First-principles data

PET-OMAD-S (machine-learned potential) predicts that B2 NiAl in #221 (-2% uniaxial strain along [111]) (remark: without LO-TO splitting) has a highest zone-center phonon of 329 cm-1.
GGA-PBEsol gives IrPdGe$_2$ in #4 a formation energy of -0.28 eV/atom.
optB86b-vdW gives TaSnS$_4$ in #10 (remark: doubtful: it includes the strain energy of another functional's geometry) a formation energy of -0.83 eV/atom.
AM05 predicts that InAlN$_2$ in #156 (+1.5% biaxial strain in the (0001) plane, other dimensions held) has a hole mass (harmonic mean over directions) of 0.376 m_e.
GGA-PBEsol predicts that CuAu-type NbIr has a formation energy of -0.53 eV/atom.
GGA-PBEsol gives Ti2SiTe6 in C2/m (-1% biaxial strain in the (001) plane) a density of states within about 0.2 eV of the Fermi level of 0.461 states/eV per atom.
PBE+U gives melilite-type Eu$_2$MnSi$_2$O$_7$ a lattice constant a of 8.230 Å and a lattice constant c of 5.228 Å. Measurements on it find a = 8.139, c = 5.163 Å (295 K, powder XRD).
PBEsol+D3(BJ) gives GeSiCSn in #31 (+2% uniaxial strain along [001], other dimensions held) an energy relative to the unstrained cell of 3.466 meV/atom and a uniaxial stress, positive in tension of 3.230 GPa.
GGA-PBE gives La$_2$NiZnSb$_4$ in #115 a density of states within about 0.2 eV of the Fermi level of 0.346 states/eV per atom.
GGA-PBEsol gives cubic GeTiO$_3$ a bulk modulus of 197 GPa.
GGA-PBE predicts that Y$_6$TaNbO$_{14}$ in #12 (-0.75% biaxial strain in the (010) plane) has a lattice constant a of 10.46 Å, a lattice constant b of 7.495 Å, a lattice constant c of 7.452 Å, a density of 5.863 g/cm³, a mean distance to the nearest neighbour of 2.100 Å and a shortest distance from Y to its first shell of neighbours of 2.204 Å.
GGA-PBE predicts that MoCu$_2$Al in #216 (on the lattice of NiCu2Al) has a density of states within about 0.2 eV of the Fermi level of 0.926 states/eV per atom, a mean Fermi velocity of 2.437 10⁵ m/s, a spin polarisation near the Fermi level of 8.99 %, a Drude plasma energy (mean over directions) of 3.820 eV and a resistivity times mean free path, ρλ (mean over directions) of 8.909 10⁻¹⁶ Ω m².